Crystal & Symmetry & System & Theory & Remark & Result & measured \\
\hline
SnPb3S4 & Cmmm & at 6 GPa & DFT-PBEsol & - & mean atomic volume 23 Å3/atom & - \\
cubic PbHfO3 & Pm-3m & - & DFT-PBE & - & VRH Poisson's ratio 0.277; isotropic aggregate V_P 5.306 km/s; transverse elastic wave velocity in the polycrystal 2.949 km/s; elastic-constant Debye temperature T_D 402.6 K & - \\
Hf2SnO6 & Immm, no. 71 & - & DFT-PBE & doubtful: it includes the strain energy of another functional's geometry & ΔE_f -2.8 eV atom⁻¹ & - \\
orthorhombic NaH2N & - & +4.5% uniaxial strain along [001] & PBEsol+D3(BJ) & doubtful: it relaxed to a cell whose proportions differ from the given one's by over 8% & computed bandgap energy 1.9 eV & - \\
tungsten disulfide (WS2) & P21/c, no. 14 & - & DFT-r2SCAN & - & N(E) within ~0.4 eV of E_F 0.236 states/eV per atom & - \\
In3GaSe4 & Cmmm & - & WC & doubtful: it includes the strain energy of another functional's geometry & ΔE_f -0.4 eV atom⁻¹ & - \\
cubic strontium titanate & Pm-3m, no. 221 & -3% biaxial strain in the (111) plane & DFT-PBEsol & - & lowest Γ-point phonon frequency excluding acoustic modes (imaginary reported as negative) 24.28 cm^-1 & - \\
Pb2SSe & P4/mmm & +3% uniaxial strain along [001], other dimensions held & BLYP & - & computed bandgap energy 0.7 eV & unstrained PbS0.5Se0.5 (alloy, Fm-3m): band gap = 0.33 eV (300 K) \\
Ba2SnTiO6 & P4/mmm, no. 123 & -3% biaxial strain in the (001) plane & DFT-HSE06 & - & computed bandgap energy 3.3 eV & - \\
h-boron nitride & - & -3% uniaxial strain along [1-100] & vdW-DF-C09 & - & elastic strain energy 21.98 meV per atom; σ (uniaxial, tension positive) -27.41 GPa & - \\
Mn3Fe3Si2 & P-6m2, no. 187 & - & DFT (LDA) & - & N(E) within ~0.2 eV of E_F 1.526 states/eV per atom; electron spin polarization in an energy window around E_F 9.68 %; largest local magnetic moment (spin contribution) 0.941 μ_B & - \\
Cs2AgScCl6 & P4/mmm, no. 123 & +1.5% biaxial strain in the (001) plane & SevenNet-0+D3(BJ) (machine-learned potential) & - & elastic strain energy 2.600 meV per atom; average in-plane normal stress (+ tensile, − compressive) 0.927 GPa & - \\
Mo3CrCN3 & Pm & at 1.5 GPa & DFT-PBEsol & - & mean atomic volume 9 Å3/atom & - \\
cesium peroxide (CsO) & P-62m, no. 189 & - & DFT-PBEsol & without LO-TO splitting & highest Γ-point phonon frequency 849 cm^-1 & CsO (Immm): highest zone-centre phonon = 742.5 cm⁻¹ (powder, Raman) \\
CuZn4 & C2/m & +2% uniaxial strain along [100] & DFT-PBE & doubtful & elastic strain energy 2.051 meV per atom & - \\
Ni2CoPd & P4/mmm, no. 123 & - & PET-OMat-S (machine-learned potential) & - & lowest Γ-point phonon frequency excluding acoustic modes (imaginary reported as negative) 116.4 cm^-1 & - \\
B3 zinc oxide & - & - & CHGNet 0.3.0 (machine-learned potential) & without LO-TO splitting & highest Γ-point phonon frequency 336 cm^-1 & ZnO (P63mc): highest zone-centre phonon = 552 cm⁻¹ (the silent B1 mode, at 10 K, by inelastic neutron scattering, on a single crystal) \\
CdZnAsCl & R3m, no. 160 & at 0.5 GPa & TPSS & - & computed bandgap energy 0.0 eV & - \\
Ta5NbN6 & R3, no. 146 & at 6 GPa & r2SCAN+rVV10 & - & N(E) within ~0.4 eV of E_F 0.212 states/eV per atom & - \\
BaPbRu2O6 & P4/nbm, no. 125 & - & DFT-PBEsol & - & net magnetic moment μ 0.3 Bohr magnetons per atom & - \\
PbSnSe2 & R-3m, no. 166 & - & r2SCAN+rVV10 & - & mean atomic volume 28 Å3/atom & - \\
Zn4NSbBr2 & I-4m2, no. 119 & - & PET-OMAD-S (machine-learned potential) & - & ΔE_f 0.0 eV atom⁻¹ & - \\
CuZnCr4O8 & I-4m2, no. 119 & +3.6% biaxial strain in the (100) plane & DFT (LDA) & - & net magnetic moment μ 0.0 Bohr magnetons per atom & - \\
Y3ScSi6N8O6 & Cm & -1% uniaxial strain along [100] & SevenNet-0 (machine-learned potential) & - & elastic strain energy 0.919 meV per atom; σ (uniaxial, tension positive) -2.471 GPa & - \\